Simulation summary

Cs<sub>2</sub>CAs<sub>2</sub> (space group #12) / DFT-PBEsol / ΔH<sub>f</sub> 0.02 eV/atom
L12 Zn<sub>3</sub>Ti / DFT-PBEsol / mean atomic volume 14.3 Å³/atom; vs experiment: volume 15.20 Å³/atom (diffraction)
PbZnSeTe, sheet, two layers, turned 180°, Se over a hollow / HISS / theoretical lowest direct bandgap 1.895 eV
Au<sub>4</sub>K<sub>2</sub>AsP (space group #82), 1/1 superlattice / DFT-r2SCAN / theoretical energy gap 0.96 eV
silver aluminum indium selenide Ag<sub>2</sub>AlInSe<sub>4</sub> (space group #6), 1/1 superlattice / DFT-PBEsol / ΔH<sub>f</sub> -0.39 eV/atom
cadmium mercury sulfide CdHgS<sub>2</sub> (space group #129), 4/4 superlattice / DFT-r2SCAN / mean atomic volume 20.8 Å³/atom
W<sub>4</sub>TaZrHf<sub>2</sub>Si<sub>4</sub> (space group #39), 2/2 superlattice / DFT-r2SCAN / ΔH<sub>f</sub> -0.41 eV/atom
Cu<sub>2</sub>GeSSe<sub>2</sub> (space group #36) / rSCAN / ΔH<sub>f</sub> -0.32 eV/atom
Ni2TeS6 (space group P-31m) / DFT-PBEsol / elastic stiffness c33 49.42 GPa / elastic stiffness c44 25.57 GPa / highest zone-center phonon frequency of the computed cell 307.2 cm-1 / Poisson's ratio ν<sub>H</sub> in the Hill approximation 0.304 / longitudinal sound velocity v<sub>l</sub> (polycrystalline) 4.546 km/s / shear sound speed (polycrystalline) 2.411 km/s
theta-tantalum mononitride (space group #187) / RPA@r²SCAN / ΔH<sub>f</sub> -1.26 eV/atom; vs experiment: TaN (hexagonal): formation enthalpy -251 kJ/mol (298 K)
aluminum niobium vanadium oxide Al<sub>2</sub>NbVO<sub>8</sub> (space group #51), 2/2 superlattice / DFT-HSE06 / mean atomic volume 11.5 Å³/atom
Os-Co-Sn compound OsCoSn<sub>4</sub> (space group #97) / SevenNet-0 (machine-learned potential) / mean atomic volume 19.6 Å³/atom